Q: What does PET-OMat-S (machine-learned potential) give for Al2CO (aluminum monoxycarbide) in I-42d, tetragonal?
A: The bulk modulus B_0 is 149 GPa.

Task: estimate the GGA-PBEsol result for Mg6Ti2NbPb3 in C2/m, monoclinic.
Answer: density of states N(E) averaged over approximately E_F ± 0.4 eV 0.710 states/eV per atom, Hill-averaged shear modulus G_H 44.89 GPa, Hill Young's modulus E_H 111.2 GPa, largest normal-mode wavenumber at the simulation cell's Brillouin-zone center 293.2 cm-1, excess enthalpy over a mechanical mixture of P4/mmm Mg2TiPb and P4/mmm Mg2NbPb -1.569 meV per atom and isotropic Poisson ratio (VRH) 0.238

Task: estimate the vdW-DF3-opt2 result for TaRuRhAl in I-4m2, tetragonal.
Answer: density of states N(E) averaged over approximately E_F ± 0.2 eV 0.332 states/eV per atom and mean Fermi velocity ⟨v_F⟩ 5.576 10⁵ m/s

Task: estimate the r²SCAN result for Ta5Al in Cmmm, orthorhombic.
Answer: density of states N(E) averaged over approximately E_F ± 0.2 eV 0.931 states/eV per atom, unscreened plasma energy averaged over polarisation directions 4.409 eV and bulk resistivity × MFP, directional mean 10.33 10⁻¹⁶ Ω m²

Q: What does PET-OMat-S (machine-learned potential) give for HgGa7 in Fm-3m?
A: The volume is 20.0 Å3/atom.

Task: estimate the HISS result for SbTaO4 in Cmc21, orthorhombic.
Answer: theoretical E_g^dir 4.741 eV
In the lab, SbTaO4 (Pna21) shows a band gap of 3.7 eV (powder, diffuse reflectance).

Q: What does PBEsol+U give for LiHfNO in Pmmn (remark: doubtful)?
A: The directional harmonic mean hole mass ⟨1/m_h*⟩⁻¹ is 0.421 mₑ.

Q: What does HSE give for NaIrSe2 in R-3m, rhombohedral?
A: The lowest zone-center optical phonon frequency (negative if imaginary) is 102.5 cm-1.

Q: What does GGA-PBEsol give for KNa5H4F2 in Cm, monoclinic?
A: The volume is 14.5 Å3/atom.

Q: What does HISS give for HfV3CN3 in Amm2, orthorhombic (keeping the HfNb3CN3 lattice) (remark: doubtful: the run may have ended in a false, metastable or unconverged electronic or spin state)?
A: The density of states N(E) averaged over approximately E_F ± 0.2 eV is 0.193 states/eV per atom.

Task: estimate the PET-OMAD-S (machine-learned potential) result for Nb2Ru in P-3m1 (at 4 GPa).
Answer: volume 15.7 Å3/atom

Q: What does GGA-PBEsol give for Co2AlNi2 in C2/m, monoclinic?
A: The heat of formation is -0.22 eV/atom.

Q: What does r²SCAN give for InAl3SbAs3 in Pm, monoclinic?
A: The avg. NN distance at the Al site (4 neighbors) is 2.532 Å.

Task: estimate the r²SCAN result for WMoIrCo in Pmmm, orthorhombic ((001) biaxial strain, ε = +1.2%).
Answer: length of lattice vector a 3.843 Å, cell length b 3.851 Å, unit cell dimension c 3.800 Å, crystal density 15.68 g/cc, mean nearest-neighbour distance 2.702 Å and shortest Co–X distance (X in the first shell) 2.702 Å

Q: What does rSCAN give for AlB2-type ScZn2?
A: The density of states N(E) averaged over approximately E_F ± 0.2 eV is 0.592 states/eV per atom and the mean Fermi velocity ⟨v_F⟩ is 5.292 10⁵ m/s.

Q: What does HSE give for hexagonal close-packed barium metal (hexagonal close-packed starting structure)?
A: The density of states N(E) averaged over approximately E_F ± 0.2 eV is 1.135 states/eV per atom.

Task: estimate the PBEsol+D3 result for Mg2SnSiP4 in I-4.
Answer: directional harmonic mean hole mass ⟨1/m_h*⟩⁻¹ 0.434 mₑ

Q: What does MACE-MPA-0 (machine-learned potential) give for Li2TlInI4 in P2/m, monoclinic (remark: without LO-TO splitting)?
A: The maximum zone-center phonon frequency (no LO-TO splitting) is 178 cm-1.

Q: What does GGA-PBEsol give for FrScO2 in P63/mmc, hexagonal (remark: without LO-TO splitting)?
A: The maximum zone-center phonon frequency (no LO-TO splitting) is 538 cm-1.

Task: estimate the HSE result for InAl2As3 in Imm2, orthorhombic.
Answer: theoretical E_g^dir 1.909 eV

Task: estimate the MACE-MPA-0 (machine-learned potential) result for WC-type niobium mononitride in P-6m2, hexagonal.
Answer: lowest zone-center optical phonon frequency (negative if imaginary) 525.0 cm-1

Q: What does SevenNet-l3i5+D3(BJ) (machine-learned potential) give for Sr2HFCl2 in P-4m2, tetragonal?
A: The Hill-averaged shear modulus G_H is 22.30 GPa, the Hill Young's modulus E_H is 57.46 GPa, the elastic tensor component C11 is 78.94 GPa, the elastic tensor component C12 is 27.58 GPa, the elastic tensor component C13 is 33.32 GPa and the elastic tensor component C33 is 62.26 GPa.

Q: What does r²SCAN give for ordered Mg0.5Hg0.5O in R-3m, rhombohedral?
A: The lowest zone-center optical phonon frequency (negative if imaginary) is 129.5 cm-1.

Task: estimate the DFT-LDA result for Pt2Pd2Cd in Immm, orthorhombic.
Answer: density of states N(E) averaged over approximately E_F ± 0.4 eV 1.101 states/eV per atom